Calculated properties

PBEsol gives Pb₂SSe (No. 59) (remark: without LO-TO splitting) a top zone-centre optical mode of 191 1/cm.
PBEsol gives Cd₃Ga₂O₆ (No. 160) (ε = +3% along [11-20], all other strain components zero) a mean nearest-neighbour distance of 2.068 Å, a shortest O–X distance (X in the first shell) of 1.942 Å and a largest O–ligand distance in the first coordination shell of 2.227 Å.
rSCAN gives MgZn₂O₃ (No. 156) (remark: doubtful) a directional harmonic mean hole mass ⟨1/mh*⟩⁻¹ of 0.759 m₀.
SevenNet-l3i5 (machine-learned potential) predicts that YLaAl2O6 (P-3m1) has a lowest zone-centre optic mode frequency (negative when imaginary) of 98.78 1/cm.
PBE predicts that BC8 Si (+3% (001) biaxial strain, out-of-plane dimension fixed) (remark: without LO-TO splitting) has a top zone-centre optical mode of 409 1/cm. In the lab, unstrained Si (Fd-3m) shows a highest zone-centre phonon of 520 cm⁻¹ (Raman scattering).
HSE06@PBE gives MgZnO2 (Pm) a theoretical bandgap energy of 3.48 eV. Experimentally, Mg0.5Zn0.5O (alloy) has a band gap of 4.5 eV (film, metastable solid solution).
PBEsol gives Sb₂GaAs₃ (No. 156) (lattice parameters set to In₂GaAs₃ values) an electronic DOS in a window of about ±0.4 eV centered on the Fermi energy of 0.395 states/eV per atom.
MACE-MPA-0 (machine-learned potential) predicts that AgInSb₂ (No. 187) has a volume of 27.2 Å³ per atom.
PBEsol gives NiMn (No. 123) (remark: doubtful: the run may have ended in a false, metastable or unconverged electronic or spin state) a crystallographic density Dx of 8.612 g/cm³, a mean nearest-neighbour distance of 2.478 Å, an a-axis length of 2.478 Å, a c-axis lattice parameter of 3.569 Å and an avg. NN distance at the Ni site (12 neighbors) of 2.493 Å. Measurements on NiMn (P4/mmm) find a = 2.6, c = 3.55 Å (L1_0, small primitive tetragonal cell).
PBE gives Sr₂ZrRuO₆ (No. 87) (under biaxial strain of -0.8% in the (100) plane) a magnetization M of 0.20 μB per atom.
rSCAN gives ZrTiVN3 (P-3m1) (P-3m1 order with 33% unlike pairs) an electronic DOS in a window of about ±0.4 eV centered on the Fermi energy of 0.544 states/eV per atom.
LDA predicts that CaSrTi₂O₆ (No. 123) (pressure: 12 GPa) has a volume of 10.7 Å³ per atom.
HSE06 gives PbFCl-type ZrOS (under biaxial strain of +2% in the (001) plane) a theoretical bandgap energy of 1.78 eV.
GFN1-xTB (tight binding) gives Al₂PAs (No. 160) (+3% axial strain in the [0001] direction) a strain energy per atom of 6.533 meV atom⁻¹ and a uniaxial stress σ (positive in tension) of 3.242 GPa.
MACE-MPA-0 (machine-learned potential) gives LaMnAl₂ (No. 123) (remark: without LO-TO splitting) a top zone-centre optical mode of 261 1/cm.
PBE+U gives Ca2CoAs2O8 (C2/m) a magnetization M of 0.00 μB per atom.
HSE06 predicts that HfMo₂TiO₈ (No. 10) (+1.5% axial strain in the [001] direction) has a magnetization M of 0.33 μB per atom.
GLLB-SC predicts that Y₂ScIn₃N₆ (No. 5) (+1.6% axial strain in the [001] direction) has a theoretical bandgap energy of 2.36 eV.
PBE predicts that Cu₂Sc₃GaO₈ (No. 166) (+3% (11-20) biaxial strain, out-of-plane dimension fixed) has a mean nearest-neighbour distance of 2.046 Å, a shortest Cu–X distance (X in the first shell) of 2.015 Å and a largest Cu–ligand distance in the first coordination shell of 2.324 Å.
GW (G0W0@LDA) predicts that B1 KI (-1.5% axial strain in the [110] direction) has a theoretical direct gap Eg,dir of 6.020 eV. When unstrained KI (rocksalt, Fm-3m) is measured, the band gap is 6.2 eV.
PBEsol predicts that TiSiO4 (C2) (+1% biaxial strain in the (001) plane) (remark: doubtful) has a directional harmonic mean hole mass ⟨1/mh*⟩⁻¹ of 1.857 m₀.
AM05 gives Co₅Pd₃Si₂Ge₂ (No. 25) an electronic DOS in a window of about ±0.4 eV centered on the Fermi energy of 0.829 states/eV per atom, a spin polarisation near the Fermi level of -18.38 % and a maximum local spin moment of 0.592 μB.
HSE06+D3(BJ)-ATM predicts that KAlF4 (I-4m2) (+4.5% shear strain between [100] and [001]) has a theoretical bandgap energy of 8.62 eV.
PBE gives HfSi₃O₈ (No. 65) a volume of 9.2 Å³ per atom.